Simulation summary

compound  symmetry  system  method  remark  result  experimental value
ScTiN2(100) slab  I4_1/amd, No. 141  -  r²SCAN  -  surface energy 1.40 J/m²  -
Y2AlIrMo2O12  P2_1, No. 4  -  r²SCAN  -  shear modulus 90 GPa; Young's modulus 233 GPa  -
Sr3IrO6  R-3c  (11-20) surface  r²SCAN  -  surface energy 0.97 J/m²  -
ThZr2O6  P-31m  -  r²SCAN  -  computed band gap 4.68 eV  -
Nb3S4  P-1, No. 2  He(i) defect  r²SCAN+rVV10  -  binding energy of one added He atom -0.93 eV; volume that one added He atom takes up 5.5 Å³; change of the cell's net moment with one He atom added 0.03 μB  -
TiPt2Cd  I4/mmm  -  r²SCAN  -  formation energy -0.72 eV per atom  -
Cs2P2S6(110) slab  Immm, No. 71  -  r²SCAN  -  surface energy 0.08 J/m²  -
Na2Ca6Mn8H3Si15BO45  P1, No. 1  neutral V(Si) defect  r²SCAN+U  -  change of the net moment by a vacancy 0.00 μB  -
Yb6Cu22Al  Fm-3m, No. 225  -  r²SCAN  -  volume 15.1 Å³ per atom  -
columbite NiNb2O6  -  -  r²SCAN  -  computed band gap 2.41 eV  band gap 2.2 eV (columbite-type orthorhombic)
Sr5Bi2O2  Ima2, No. 46  -  r²SCAN  -  density 5.40 g/cm³; energy above competing phases 60 meV/atom; cohesive energy 4.06 eV/atom  -
BiCuO2  C2/c, No. 15  -  DD-RSH-CAM with spin-orbit coupling  -  computed excess of the least direct gap over the band gap by DD-RSH-CAM 0.53 eV  -
V17SiO45  Cm, No. 8  -  r²SCAN+U  the magnetic order is undecided  magnetic moment 0.02 μB per atom  -
AsSe2  C2, No. 5  -  r²SCAN+rVV10  -  computed band gap 1.28 eV  -
CsTi3SnBi3  R-3m, No. 166  -  r²SCAN+rVV10  -  shear modulus 18 GPa; Young's modulus 48 GPa  -
C14 MgCo2  P6_3/mmc, No. 194  -  r²SCAN  -  density 5.98 g/cm³; cohesive energy 3.68 eV/atom; states at Fermi level 0.78 per eV per atom  -
Rb3Lu2Sc7Te12  C2/m, No. 12  -  r²SCAN+rVV10  -  formation energy -1.43 eV per atom  -
Cu2TaO4  P-1  -  r²SCAN+U+rVV10  -  largest atomic moment 0.68 μB; magnetisation 0.00 T; lead of parallel spins over the best other order -6.7 meV per magnetic atom  -
LaIrO3  Pnma, No. 62  -  HSE06  -  formation energy -2.13 eV per atom  -
Mg3Co2(110) slab  P4_132, No. 213  -  r²SCAN  -  surface energy 1.14 J/m²  -
Ni9Sn4Te8  P6_3/mmc, No. 194  -  LDA  -  shear modulus 44 GPa; Young's modulus 113 GPa  -
2H-MoSe2  -  -  r²SCAN+rVV10  -  density 6.70 g/cm³; energy above competing phases 5 meV/atom; cohesive energy 4.53 eV/atom  density 6.9 g/cm³, cohesive energy 4.55 eV per atom (heats of formation)
Lu15In4ZrN20  R3m, No. 160  -  r²SCAN  -  bulk modulus 191 GPa  -
CaNd2Os3Si9  Fmm2, No. 42  -  r²SCAN  -  formation energy -0.57 eV per atom  -
Zr2Ni3Si5(101) slab  Ibam, No. 72  spin-restricted  r²SCAN  -  surface energy 1.19 J/m²  -
Ti(NO3)4  P2_1/c, No. 14  -  r²SCAN+rVV10  -  volume 12.2 Å³ per atom  volume 13.18 Å³/atom (diffraction)
CsPd6Te2  P4/mmm, No. 123  -  r²SCAN+rVV10  -  formation energy -0.35 eV per atom  -
Pb2ZrTiO6(001) slab  I4mm, No. 107  -  r²SCAN  may be polar  surface energy 1.49 J/m²  -
ZnSc4In2SnS12  P2_1, No. 4  -  the study of doping limits (r²SCAN, against HSE06's band edges)  -  p-type doping limit above the valence-band top 1.30 eV; n-type doping limit below the conduction-band bottom 0.98 eV; lower doping limit 0.98 eV  -
Zr12Co15Al32  R3m, No. 160  -  r²SCAN  -  shear modulus 91 GPa; Young's modulus 223 GPa  -
HgZn3  P6_3/mmc, No. 194  -  r²SCAN  -  shear modulus 30 GPa; Young's modulus 77 GPa  -
Th3SbN3  C2/m, No. 12  -  r²SCAN  -  volume 21.7 Å³ per atom  -